Q: What does r2SCAN give for Dy4CrGa12 (space group #229)?
A: The bulk modulus is 81 GPa.

Task: estimate the r2SCAN result for Sr3Mg4Si4 (space group #71).
Answer: bulk modulus 51 GPa

Task: estimate the r2SCAN result for MnVO4 (space group #74).
Answer: bulk modulus 127 GPa

Task: estimate the r2SCAN result for CaHf7O15 (space group #1).
Answer: bulk modulus 185 GPa

Task: estimate the r2SCAN result for Ca2PdAl3 (space group #8).
Answer: bulk modulus 59 GPa

Q: What does r2SCAN+rVV10 give for PN5S3F2 (space group #160)?
A: The bulk modulus is 12 GPa.

Task: estimate the r2SCAN result for FeRh7 (space group #225).
Answer: bulk modulus 265 GPa

Q: What does r2SCAN give for CrCoSi (space group #62)?
A: The bulk modulus is 169 GPa.

Task: estimate the r2SCAN+rVV10 result for Tb4Rh7Sb6 (space group #229).
Answer: bulk modulus 138 GPa

Task: estimate the r2SCAN result for BaAg2F4 (space group #88).
Answer: bulk modulus 41 GPa

Task: estimate the r2SCAN result for K2CuP4O12 (space group #14).
Answer: bulk modulus 21 GPa

Task: estimate the r2SCAN+rVV10 result for VS3 (space group #11).
Answer: bulk modulus 43 GPa

Q: What does r2SCAN give for In3CrO6 (space group #148)?
A: The bulk modulus is 179 GPa.

Experiment gives LuAu2In (Fm-3m) a bulk modulus of 112.5 GPa (powder).
Task: estimate the r2SCAN result for Heusler LuAu2In.
Answer: bulk modulus 109 GPa

Task: estimate the r2SCAN+rVV10 result for Mo8Cr (space group #139).
Answer: bulk modulus 254 GPa

Task: estimate the r2SCAN result for Ga2Al3O8 (space group #12).
Answer: bulk modulus 192 GPa

Task: estimate the r2SCAN+rVV10 result for La2PbTe (space group #166).
Answer: bulk modulus 51 GPa

Task: estimate the r2SCAN+rVV10 result for Pb15TiO17 (space group #25).
Answer: bulk modulus 39 GPa

Q: What does r2SCAN+U give for MnAl7W8O32 (space group #8)?
A: The bulk modulus is 212 GPa.

Task: estimate the r2SCAN result for BiGa2S4 (space group #126).
Answer: bulk modulus 25 GPa

Q: What does r2SCAN give for CaZnAl3 (space group #107)?
A: The bulk modulus is 67 GPa.

Task: estimate the r2SCAN+D4 result for AlGePo (space group R-3m).
Answer: bulk modulus 28 GPa

Task: estimate the r2SCAN result for YU2O7 (space group #166).
Answer: bulk modulus 188 GPa

Q: What does LDA give for ordered Sc1.5Ga0.5N (space group #194)?
A: The bulk modulus is 145 GPa.

Q: What does r2SCAN give for Mg2MnPd5 (space group Pbam)?
A: The bulk modulus is 131 GPa.

Q: What does r2SCAN give for TaNiAs (space group #62)?
A: The bulk modulus is 208 GPa.

Q: What does r2SCAN+U+rVV10 give for Ca2NiTeO6 (space group #14)?
A: The bulk modulus is 156 GPa.

Task: estimate the r2SCAN result for Hf2ZrB6 (space group #191).
Answer: bulk modulus 252 GPa

Task: estimate the r2SCAN result for Sc3TaRu4 (space group #139).
Answer: bulk modulus 183 GPa

Task: estimate the r2SCAN+rVV10 result for MgGeTeO6 (space group P42nm).
Answer: bulk modulus 203 GPa

Task: estimate the r2SCAN result for La2MgO2Se2 (space group #137).
Answer: bulk modulus 69 GPa

In experiments on Fe3Al2Si3 (P-1), the bulk modulus is 152 GPa (polycrystal, 98% dense, ultrasonic sound velocities).
Q: What does r2SCAN give for Fe3Al2Si3 (space group P-1)?
A: The bulk modulus is 187 GPa.